First-principles data

molybdenum diboride in P63/mmc, No. 194
functional: DFT (r2SCAN)
volume per atom: 9.5 Å³ per atom
measured: MoB2 (P6/mmm): volume = 8.14 Å³/atom (diffraction)

α-boron suboxide
functional: DFT (r2SCAN)
mass per unit volume: 2.62 g cm⁻³
E_hull (compound itself excluded from the hull): -40 meV/atom
energy of cohesion: 6.43 eV per atom
measured: density = 2.64 g/cm³ (B4C type, powder)

Al3SiS6 in P-6, No. 174
functional: DFT (r2SCAN)
mass per unit volume: 2.06 g cm⁻³
E_hull (compound itself excluded from the hull): 114 meV/atom
energy of cohesion: 4.31 eV per atom

(001) K3CuO2F2 surface in Immm, No. 71
functional: r2SCAN+rVV10
surface energy: 0.44 J m-2

Sc4Nb5C4N5 in P-3m1, No. 164, spin-orbit: if heavy
functional: r2SCAN with the coupling to phonons
electronic heat capacity coefficient calculated with r2SCAN, after any correction for spin-orbit interaction: 20.23 mJ/(mol K²)

(100) beta-antimony tetroxide surface in C2/c, No. 15
functional: r2SCAN+rVV10
surface energy: 0.79 J m-2

Ca2AgO3 in P-1, No. 2
functional: DFT (r2SCAN)
computed E_gap: 0.57 eV

Na2Cr3Hf4Si3O24 in P1, No. 1
functional: hybrid DFT (HSE06)
computed direct gap Eg^dir: 2.36 eV

Pt2ThS4 in I41/a, No. 88
functional: r2SCAN+D4
modulus of elasticity in shear: 23 GPa
elastic modulus (E): 64 GPa

K2AgAu2 in Immm, No. 71
functional: r2SCAN+rVV10
compression modulus: 40 GPa

Hg9Al2Ge4F24 in P-3, No. 147
functional: r2SCAN+D4, from the optical spectrum
ħω_p (Drude): 4.75 eV

ordered Mg0.75Cd0.25Se0.125S0.875 in P3m1, No. 156, temperature: 300
functional: DFT (r2SCAN)
r2SCAN BTE lattice thermal conductivity along c at 300 K: 2.49 W m-1 K-1